Calculated properties

ZnHgSeTe in R3m | Stillinger-Weber (force field) | elastic modulus C44: 20.05 GPa | Voigt-Reuss-Hill Poisson ratio ν_VRH: 0.345 | polycrystalline longitudinal sound velocity: 3.381 km/s | speed of sound (shear waves, polycrystal): 1.643 km/s | θD from the mean sound velocity: 181.7 K
rock salt barium oxide | PBEsol (remark: doubtful; without LO-TO splitting) | ω_max(Γ): 78 1/cm; vs experiment: highest zone-centre phonon = 146 cm⁻¹ (infrared TO mode)